r2SCAN+rVV10 gives a two-dimensional structure of BiSb3SeTe5 (Cm, #8) (2 layers thick) an EA of 4.37 eV.

LDA gives the CSi2 (11-20) surface (P3m1, #156) (6.4 Å slab) an EA of 4.97 eV.

revPBE+D3(BJ) predicts that the In6SbAs2P3 (10-10) surface (P31m, #157) (13.0 Å slab) has an EA of 3.82 eV.

LDA predicts that a two-dimensional structure of ordered SnSe1.25S0.75 (Cm, #8) (1-layer) (remark: doubtful) has an EA of 5.59 eV.

PBE gives the ScAl2N3 (10-10) surface (P-3m1, #164) (9.1 Å slab) an EA of 2.82 eV.

PBE predicts that the (10-10) surface of wurtzite CdTe (P63mc) (3.9 Å film) has an EA of 3.40 eV. Experiment gives CdTe (F-43m) an electron affinity of 4.28 eV.

LDA predicts that a two-dimensional structure of WS2 (tungsten disulfide) (P63/mmc, #194) (1-layer) has an EA of 4.04 eV. As measured, WS2 (R3m) has an electron affinity of 3.62 eV (film, 1 layer, inverse photoemission with UPS).

PBEsol gives the zinc blende gallium phosphide (110) surface (F-43m, #216) (21.1 Å slab) an EA of 4.34 eV. In the lab, it shows an electron affinity of 3.45 eV (single crystal, (110) face, cleaved surface, approximate preliminary value, photoemission).

LDA predicts that a two-dimensional structure of ordered Hf0.5Ti0.5S2 (P2/m, #10) (1-layer) has an EA of 5.89 eV.

PBE predicts that a (110)-oriented slab of InP (indium phosphide) (~8 Å thick, outermost P replaced by As) has an EA of 3.88 eV.

PBEsol predicts that a two-dimensional structure of MgCl2 (magnesium chloride) has an EA of 2.17 eV.

HSE06@PBE predicts that a two-dimensional structure of ordered GaTe0.5Se0.5 (R3m, #160) (2 layers thick) (remark: doubtful) has an EA of 3.53 eV.

PBE+D3(BJ) predicts that a two-dimensional structure of rhombohedral molybdenum disulfide (1-layer) has an EA of 4.16 eV. Experimentally, MoS2 (P63/mmc) has an electron affinity of 4 eV.

PBEsol predicts that a sheet of Sn3PbO4 (remark: doubtful) has an EA of 2.72 eV.

WC predicts that the ordered CdS0.5Se0.5 (11-20) surface (R3m, #160) (8.6 Å slab) has an EA of 4.46 eV.

HSEsol predicts that the (001) surface of rock-salt SnTe (Fm-3m) (16.0 Å film) has an EA of 3.92 eV. In the lab, SnTe (cubic, Fm-3m) shows an electron affinity of 4.5 eV (298 K).

r2SCAN+D3(BJ) gives a sheet of Sn3SeS2O3 (remark: doubtful) an EA of 4.40 eV.

WC predicts that the MgZn2Te3 (100) surface (Imm2, #44) (10.9 Å slab) has an EA of 3.45 eV.

LDA gives the (010) surface of Ta2O5 (tantalum pentoxide) (Pmmn, #59) (13.0 Å slab) (remark: doubtful: the cell's symmetry or starting geometry may have kept it from a lower structure) an EA of 5.03 eV. In the lab, Ta2O5 (phase not stated) shows an electron affinity of 3.2 eV.

r²SCAN predicts that the (111) surface of antifluorite Mg2Sn (Fm-3m) (7.9 Å film) has an EA of 2.84 eV.

HSE06@PBE gives a (110)-oriented slab of ordered K0.5Na0.5H (approximately 10 Å thick, {100} in cubic notation, with silver replacing the outermost potassium) an EA of 2.63 eV.

PBE predicts that the wurtzite gallium nitride (10-10) surface (P63mc, #186) (11.2 Å slab) has an EA of 4.21 eV. Experiment gives the (10-10) surface of GaN (P63mc) an electron affinity of 4.06 eV ((10-10) face, scanning tunnelling spectroscopy in vacuum).

PBE predicts that a two-dimensional structure of paraguanajuatite (bismuth selenide) (2 layers thick) has an EA of 5.07 eV.

PBE+D3(BJ) predicts that a two-dimensional structure of Mo3SeS5 (Cm, #8) (1-layer) (remark: doubtful) has an EA of 3.91 eV.